titanium silicon carbide MAX phase; LDA; vL 9.37 km/s; S-wave velocity VS 5.73 km/s; Debye temperature TD 835 K; vs expt.: longitudinal speed of sound 9.19 km/s (at room temperature, by resonant ultrasound spectroscopy, on a polycrystal), transverse speed of sound 5570 m/s (312 MAX phase), Debye temperature 663 K (312 MAX phase, calorimetric)